Computed values

Compound	Symmetry	measured	Theory	Cell volume per atom [A^3/atom]
cubic PbF2	Fm-3m, #225	volume 17.38 Å³/atom (diffraction)	DFT-PBEsol	17.1
InAlPSb	P3m1	-	DFT-PBEsol	27.6
Fe2PtPd	Pmmm	-	EAM (force field)	13.0
rhombohedral ordered MgGe0.5Si0.5O3	R3, #146	-	MACE-MPA-0 (machine-learned potential)	9.6
Sn2SiGe7C10	C2	-	DFT (r2SCAN)	12.5
h-GaTe	-	GaTe (C2/m): volume 29.94 Å³/atom (diffraction)	DFT (LDA)	29.3
orthorhombic ordered Cd0.8Hg0.2Se	Imm2, #44	-	DFT (r2SCAN)	29.1
rhombohedral ZrTaCN	R3m, #160	-	PET-OMat-S (machine-learned potential)	11.8
Hg2ZnSeTe2	Imm2	-	DFT (LDA)	30.2
tetragonal ordered SrZr0.5Ti0.5O3	P4mm, #99	-	MACE-MPA-0 (machine-learned potential)	13.8
orthorhombic Cu2CdSnTe2S2	Fmm2, #42	-	PET-OMAD-S (machine-learned potential)	24.8
triclinic ordered GaAlSi0.25Ge0.75O5	P1, #1	-	DFT (r2SCAN)	11.6
ilmenite-type CaSnO3	-	volume 13.29 Å³/atom (diffraction)	PBEsol+U	13.6
orthorhombic FeCoB2	Pmc2_1, #26	-	MACE-MPA-0 (machine-learned potential)	7.7
PbSi9	R3m	-	DFT-PBE	22.1
trigonal Si3C	P3m1, #156	-	CHGNet 0.3.0 (machine-learned potential)	14.1
hexagonal BaZnBO3F	P-6, #174	volume 13.59 Å³/atom (diffraction)	DFT-PBE	14.1
MgZnSnO4	Pmc21	-	PBE+D3(BJ)	11.6
diaspore-type HGaO2	-	volume 8.19 Å³/atom (diffraction)	DFT-PBEsol	8.2
rhombohedral Li2Ag	R3m, #160	-	DFT-PBE	17.6
Cd2Mg3Zn5Te10	Pm	-	DFT-PBEsol	30.8
rhombohedral ordered Al2.5Ga1.5BAs5	R3m, #160	-	GFN1-xTB (tight binding)	21.0
NbC	F-43m	NbC (Fm-3m): volume 11.16 Å³/atom (diffraction)	DFT (LDA)	13.7
β-quartz GeO2	-	GeO2 (P42/mnm): volume 9.23 Å³/atom (diffraction)	DFT (LDA)	16.1